DFT results

Crystal  Symmetry  System  Functional  Remark  Volume [Å³/atom]  experimental value
trigonal Li3Y2ScS3Te3  P31m, No. 157  -  PET-MAD-S 1.6 (machine-learned potential)  -  25.7  -
cubic Cd3Nd  Fm-3m, No. 225  -  DFT (PBEsol)  not the ground state  23.1  -
InGa3As2Sb2  R3m  -  DFT (PBEsol)  -  27.0  -
ilmenite-type zinc metastannate  -  under uniaxial strain of +2.4% in the [0001] direction  r2SCAN meta-GGA  -  11.6  -
orthorhombic silicon disulfide  Ibam, No. 72  under uniaxial strain of -0.75% in the [010] direction  r2SCAN+D4  -  24.4  unstrained SiS2 (Ibam): volume 24.65 Å³/atom (diffraction)
tetragonal ZnGdPtGe2  I-4m2, No. 119  -  HSE06 hybrid DFT  -  18.2  -
monoclinic Cu2CdSnSe3Te  Cm, No. 8  -1% (010) biaxial strain  r2SCAN meta-GGA  -  25.6  -
rhombohedral Al5N2P3  R3m, No. 160  -  HSEsol  -  15.9  -
tetragonal MgRuNi2C  P4/mmm, No. 123  -  r2SCAN meta-GGA  -  11.5  -
orthorhombic Tl2PdF3Br  Amm2, No. 38  -  HSE06 hybrid DFT  -  23.9  -
orthorhombic Ti4Ta4SiGe3  Amm2, No. 38  -2.4% (100) biaxial strain  MACE-MPA-0 (machine-learned potential)  -  16.5  -
tetragonal CrCu3As2  P-4m2, No. 115  -  r2SCAN+rVV10  -  14.2  -
cubic WNi3  Pm-3m, No. 221  -  r2SCAN meta-GGA  -  11.8  -
Sc2Ge  P63/mmc  -  r2SCAN-L  -  19.5  -
tetragonal TiNiIrSn  I-4m2, No. 119  -  DFT (PBEsol)  -  14.9  -
Cd2Zr3O8  C2/m  -0.8% uniaxial strain along [001]  DFT (PBEsol)  -  14.0  -
rhombohedral Ba2RhPd  R3m, No. 160  under uniaxial strain of +2.25% in the [1-100] direction  r2SCAN+rVV10  -  37.1  -
CaPtP  P63/mmc  -  PET-OMat-S (machine-learned potential)  -  20.3  -
Ba2NiHg  R3m  -  DFT-LDA  -  35.0  -
tetragonal GaMoO4F  P4/nmm, No. 129  -  r2SCAN meta-GGA  -  13.0  -
SrCaN4  C2  +2% uniaxial strain along [010]  MACE-MPA-0 (machine-learned potential)  -  15.4  -
trigonal BaSi2  P-3m1  -  DFT-LDA  -  24.0  volume 25.20 Å³/atom (diffraction)
monoclinic GeSiN2O  Cm, No. 8  +0.5% (001) biaxial strain  r2SCAN meta-GGA  -  12.9  -
Mg5S4Te  I-4m2  +1.5% biaxial strain in the (001) plane  SevenNet-0 (machine-learned potential)  -  25.3  -